First-principles data

We ran DFT (PBE) on ordered W₀.₅Mo₀.₅O₃ [P4/mmm] and found that its volume is 14 Å³/atom.
When Ge (Fd-3m) is measured, the volume is 22.64 Å³/atom (298 K, diffraction). We ran PET-MAD-S 1.6 (machine-learned potential) on lonsdaleite Ge and found that its volume is 23 Å³/atom.
We ran HSE06@PBE on ordered GaSe₀.₅S₀.₅ [P6₃mc] (ε_biax = -0.75% in the (0001) plane) and found that its computed smallest direct gap is 2.185 eV.
When ordered Na₁.₅Li₁.₅P [P3m1] is calculated with PET-MAD-S 1.6 (machine-learned potential), the elastic constant C44 is 8.62 GPa.
We ran PET-OMat-S (machine-learned potential) on Ni₂PtIrSi₄ [Pm] and found that its shear modulus (Hill average) is 84.05 GPa, its Young's modulus (Hill average) is 217.9 GPa, its Poisson's ratio (Hill average) is 0.296, its longitudinal speed of sound in a polycrystal is 5.537 km/s, its transverse speed of sound in a polycrystal is 2.980 km/s and its elastic Debye temperature is 415.6 K.
As measured, unstrained TiYO3 (phase not stated) has a saturation moment per atom of 0.168 μB (4.2 K, b and c are easy axes, magnetization). We ran DFT (PBEsol) on TiYO₃ [P6₃/mmc] (constrained to the YScO₃ lattice) and found that its net moment is 0.0 μB/atom.
When Ca₂H₃PO₆ [P6̄2m] (uniaxially strained by +1.2% along [0001]) is calculated with r2SCAN meta-GGA, the mean transverse strain is -0.196 %.
We ran DFT (PBE) on NiMoHf [Imma] (remark: doubtful: it includes the strain energy of another functional's geometry) and found that its energy of formation is -0.2 eV/atom.